AM05 gives WC-type NbN (P-6m2) (at 4.5 GPa) (remark: doubtful) an intraband plasma frequency ω<sub>p</sub> (E ∥ c) of 1.462 eV. In experiments on NbN (Fm-3m), the plasma energy is 8.89 eV (film, Drude-Lorentz fit to a published dielectric function). DFT (PBEsol) predicts that WHfN2 (P-6m2) (on the lattice of WMoN2) (remark: doubtful) has an intraband plasma frequency ω<sub>p</sub> (E ∥ c) of 1.143 eV and a bulk resistivity × MFP, c direction of 109.9 10⁻¹⁶ Ω m². DFT (PBEsol) predicts that HfWCN (P3m1, trigonal) (remark: doubtful) has an intraband plasma frequency ω<sub>p</sub> (E ∥ c) of 1.378 eV and a bulk resistivity × MFP, c direction of 113.7 10⁻¹⁶ Ω m². DFT (r2SCAN) predicts that WTaGe<sub>2</sub>Si<sub>2</sub> (P4mm, tetragonal) (remark: doubtful) has an intraband plasma frequency ω<sub>p</sub> (E ∥ c) of 2.328 eV and a bulk resistivity × MFP, c direction of 59.85 10⁻¹⁶ Ω m². DFT (PBEsol) predicts that TaNbC (P3m1) (remark: doubtful) has an intraband plasma frequency ω<sub>p</sub> (E ∥ c) of 3.182 eV. DFT (PBEsol) predicts that TaVGe (P3m1) (remark: doubtful) has an intraband plasma frequency ω<sub>p</sub> (E ∥ c) of 3.522 eV. DFT (r2SCAN) predicts that IrAu (P-6m2) has an intraband plasma frequency ω<sub>p</sub> (E ∥ c) of 6.356 eV, a mean ρ<sub>0</sub> × λ over crystal directions of 6.618 10⁻¹⁶ Ω m², a resistivity–mean free path product in the basal plane of 6.933 10⁻¹⁶ Ω m² and a bulk resistivity × MFP, c direction of 6.066 10⁻¹⁶ Ω m². DFT (r2SCAN) predicts that α-Ta<sub>2</sub>C (at 9 GPa) (remark: doubtful) has an intraband plasma frequency ω<sub>p</sub> (E ∥ c) of 4.182 eV. DFT (PBEsol) gives RuMo (P-3m1, trigonal) (remark: doubtful) an intraband plasma frequency ω<sub>p</sub> (E ∥ c) of 5.128 eV and a bulk resistivity × MFP, c direction of 10.67 10⁻¹⁶ Ω m². DFT (r2SCAN) predicts that MgAlSi (P4/nmm, tetragonal) (on the lattice of NaAlSi) (remark: doubtful) has an intraband plasma frequency ω<sub>p</sub> (E ∥ c) of 5.377 eV. DFT (r2SCAN) predicts that TiMoN<sub>2</sub> (P-6m2, hexagonal) (remark: doubtful) has an intraband plasma frequency ω<sub>p</sub> (E ∥ c) of 1.347 eV. DFT (PBEsol) predicts that rock-salt ZrC (+1.5% biaxial strain in the (001) plane) (remark: doubtful) has an intraband plasma frequency ω<sub>p</sub> (E ∥ c) of 3.163 eV. DFT (PBE) predicts that W (Im-3m, cubic) (-1% biaxial strain in the (001) plane) has an intraband plasma frequency ω<sub>p</sub> (E ∥ c) of 7.753 eV, a mean ρ<sub>0</sub> × λ over crystal directions of 7.999 10⁻¹⁶ Ω m², a resistivity–mean free path product in the basal plane of 7.910 10⁻¹⁶ Ω m² and a bulk resistivity × MFP, c direction of 8.185 10⁻¹⁶ Ω m². In experiments on W (Im-3m), the product of resistivity and mean free path is 10.1 10⁻¹⁶ Ω m² (film, by Fuchs' model, Fuchs-Sondheimer fit of resistivity against thickness). In experiments on unstrained W (Im-3m), the plasma energy is 7 eV (infrared surface-wave interferometry). DFT (PBEsol) gives NbWSi<sub>4</sub> (P4/mmm, tetragonal) (on the lattice of VWSi4) (remark: doubtful) an intraband plasma frequency ω<sub>p</sub> (E ∥ c) of 2.614 eV. DFT (PBEsol) gives NaAlSi (P4/nmm, tetragonal) (remark: doubtful) an intraband plasma frequency ω<sub>p</sub> (E ∥ c) of 0.394 eV. DFT (LDA) gives NiCu (P4/mmm, tetragonal) (on the lattice of IrCu) an intraband plasma frequency ω<sub>p</sub> (E ∥ c) of 4.807 eV, a mean ρ<sub>0</sub> × λ over crystal directions of 6.973 10⁻¹⁶ Ω m², a resistivity–mean free path product in the basal plane of 6.236 10⁻¹⁶ Ω m² and a bulk resistivity × MFP, c direction of 9.132 10⁻¹⁶ Ω m².